Simulation summary

## ReCsN₂F₂ in C2/c, under uniaxial strain of +2% in the [100] direction
r2SCAN results
calculated band gap: 1.27 eV

## ordered Hf₀.₅Zr₀.₅Ni₃ in P6̄m2, under uniaxial strain of +1% in the [112̄0] direction
PET-OMat-S (machine-learned potential) results
volume: 13.0 Å³/atom

## GaBNAs in P6̄m2, under uniaxial strain of -1% in the [112̄0] direction
LDA results
volume: 15.4 Å³/atom

## PbGe2C in P-6m2
AM05 results
formation energy: 0.68 eV/atom

## ordered WSe₀.₅Te₁.₅ in P3m1, 6 GPa
PBE+D3(BJ) results
lattice constant a: 3.365 Å
lattice constant c: 12.95 Å
density: 10.84 g/cm³
mean distance to the nearest neighbour: 2.640 Å
shortest distance from Te to its first shell of neighbours: 2.690 Å
longest distance from Te to its first shell of neighbours: 2.700 Å

## PbMg in Pmma, biaxial ε_∥ = +1.5%, (001) plane
PBEsol results
longest distance from Mg to its first shell of neighbours: 3.806 Å
strain normal to the (001) plane: -1.172 %

## InTe, sheet, +2% biaxial strain in its plane
LDA results
calculated smallest direct gap: 0.987 eV

## CdI2-type PtSe₂, +3% (0001) biaxial strain, out-of-plane dimension fixed
PBE+D3(BJ) results
calculated band gap: 0.00 eV
lab value: PtSe2 (1T, P-3m1): band gap = 0.62 eV (film, bilayer, scanning tunneling spectroscopy)

## cubic Laves phase Ni₂Ca, +2.4% (001) biaxial strain, out-of-plane dimension fixed
LDA results
density of states within about 0.2 eV of the Fermi level: 0.958 states/eV per atom
energy relative to the unstrained cell: 12.83 meV/atom
mean in-plane stress, positive in tension: 5.681 GPa

## ordered In₂Si₀.₅Ge₁.₅O₇ in R3̄m, under uniaxial strain of -3% in the [11̄00] direction
r2SCAN results
calculated smallest direct gap: 1.839 eV

## WSeO₆ in P4mm, using the WMoO₆ cell parameters
r2SCAN results
density of states within about 0.2 eV of the Fermi level: 0.278 states/eV per atom

## Ba₂OS in R3̄m
LDA results
volume: 25.2 Å³/atom

## NiPdPtFe in Pmmm, uniaxial [010] strain of +2%, laterally clamped
PBEsol results
density of states within about 0.2 eV of the Fermi level: 0.858 states/eV per atom
mean Fermi velocity: 3.116 10⁵ m/s
spin polarisation near the Fermi level: -54.48 %
largest spin moment on one atom: 3.121 μB
energy relative to the unstrained cell: 4.719 meV/atom
uniaxial stress, positive in tension: 5.955 GPa

## Co₂Nb in Fd3̄m
PBEsol results
volume: 12.2 Å³/atom
lab value: volume = 12.95 Å³/atom (diffraction)

## HfTi3Si4 in Pm, Pm order with 30% unlike pairs
r2SCAN results
density of states within about 0.4 eV of the Fermi level: 0.352 states/eV per atom
energy relative to the P21/m order: -3.713 meV/atom

## WSe3 in P6/mmm
HSEsol results
calculated band gap: 0.00 eV

## cubic WO₃
LDA results
calculated smallest direct gap: 1.627 eV
lab value: WO3 (P21/c): smallest direct gap = 3.5 eV (direct optical gap, photoelectrochemical)

## Mg₂SbCl in P3m1
PET-OMat-S (machine-learned potential) results
lowest optical phonon at the zone centre (negative if imaginary): 34.44 cm⁻¹

## LiSbTe₂ in P4/mmm
PBEsol results
volume: 27.3 Å³/atom

## ordered Cd₀.₅Zn₀.₅SnO₂ in Imm2, 6 GPa
r2SCAN+D3(BJ) results
longest distance from Zn to its first shell of neighbours: 2.003 Å
change in volume: -11.74 %

## ScInN2 in R-3m, +3.6% biaxial strain in the (0001) plane
PET-OMat-S (machine-learned potential) results
volume: 12.9 Å³/atom

## MgO in Fm-3m, at 6 GPa
PBE0@PBE results
calculated smallest direct gap: 7.684 eV
lab value: MgO (Fm-3m) at ambient pressure: band gap = 7.6 eV

## ordered Ga₀.₄Al₀.₆P₀.₄As₀.₆ in R3m, under uniaxial strain of +1% in the [11̄00] direction
PBEsol results
calculated band gap: 1.10 eV

## GeSe, 2D form
PBEsol results
electron affinity: 3.42 eV

## Zr₂LaKO₆ in I4̄2m, biaxial ε_∥ = +1.5%, (100) plane
MACE-MPA-0 (machine-learned potential) results
energy relative to the unstrained cell: 5.324 meV/atom
mean in-plane stress, positive in tension: 3.878 GPa

## NbAlO₄ in P4̄m2, 12 GPa
PBE results
remark: doubtful
hole mass (harmonic mean over directions): 1.144 m_e

## Fe₁₅Sm₂Si₂ in R3̄m
PBE results
formation energy: -0.06 eV/atom

## ordered Sr₀.₅Ba₀.₅ZrO₃ in Pmm2
PBEsol results
volume: 14.4 Å³/atom

## w-BN, under uniaxial strain of +1% in the [0001] direction
PBE+D3(BJ) results
calculated band gap: 5.18 eV
lab value: unstrained BN (hexagonal, P63/mmc): band gap = 6.4 eV (approximate)

## rutile TiO₂ in P4₂/mnm
PBE results
energy relative to the anatase structure: 31.13 meV/atom

## MoTiSi₄ in F222
PBEsol results
lattice constant a: 4.653 Å
lattice constant b: 8.183 Å
lattice constant c: 8.518 Å
density: 5.246 g/cm³
mean distance to the nearest neighbour: 2.503 Å
shortest distance from Ti to its first shell of neighbours: 2.534 Å

## SnNbO₄ in Cmmm, 9 GPa
PBEsol results
longest distance from Nb to its first shell of neighbours: 2.051 Å
change in volume: -4.111 %